r2SCAN meta-GGA gives PdAs2O6 [P-31m] a largest atomic moment of 1.36 μB, a magnetisation of 0.00 T and a lead of parallel spins over the best other order of -49 meV per magnetic atom. When PdAs2O6 (P-31m) is measured, the ordered moment is 1.92 μB (for Pd, at 5 K, by neutron diffraction, on a powder).